Calculated properties

Q: What does r2SCAN give for monoclinic CuNbO3 [P2_1/c, monoclinic] (+1% biaxial strain in the (001) plane)?
A: The maximum distance from O to its first-shell neighbors is 2.136 angstrom and the ε_zz (z normal to the (001) plane) is -1.317 %.

Task: estimate the r2SCAN result for Ir6Cu3AlIn2 [C2/m].
Answer: lowest ω_opt(Γ) (< 0 if imaginary) 34.78 1/cm

In experiments on C2H6Cd (P21/c) at ambient pressure, the volume is 11.16 Å³/atom (150 K, diffraction).
Task: estimate the HSE06+D3 result for monoclinic C2H6Cd [P2_1/c, monoclinic] (at 2 GPa).
Answer: volume per atom 9.2 Å^3/atom

Q: What does MACE-MPA-0 (machine-learned potential) give for rock-salt TaC [Fm-3m] (-1.6% biaxial strain in the (001) plane)?
A: The lowest ω_opt(Γ) (< 0 if imaginary) is 440.4 1/cm.

Task: estimate the r²SCAN+rVV10 result for monoclinic SnGeTe3 [P2_1/c, monoclinic].
Answer: ΔE_f -0.11 eV/atom

Task: estimate the r2SCAN result for orthorhombic Zr2MnIr2NiAl2 [Fmm2, orthorhombic].
Answer: volume per atom 14.9 Å^3/atom

Q: What does PBEsol give for orthorhombic Au9Li2Cu [Cmmm, orthorhombic] (remark: without LO-TO splitting)?
A: The top zone-centre optical mode is 409 1/cm.

Task: estimate the PBEsol+SOC result for CaLaSe2 [P4/mmm].
Answer: Debye temperature from elastic wave velocities 291.4 K

Q: What does PBEsol give for monoclinic Pb3GeTeSSe2 [C2/m, monoclinic]?
A: The ΔE_f is -0.39 eV/atom.

Task: estimate the r²SCAN+rVV10 result for orthorhombic GaBN2 [Aem2, orthorhombic] (at 4 GPa).
Answer: calculated direct gap E_g,dir 3.788 eV

Task: estimate the vdW-DF2 result for trigonal TiNb2Si2C5 [P3m1, trigonal].
Answer: electronic DOS in a window of about ±0.2 eV centered on the Fermi energy 0.425 states/eV per atom

Task: estimate the rMS-RPBEl result for InAl4BAs6 [Cm].
Answer: hole effective mass (harmonic mean over directions) 0.203 mₑ and median photon energy of the optical transitions 4.412 eV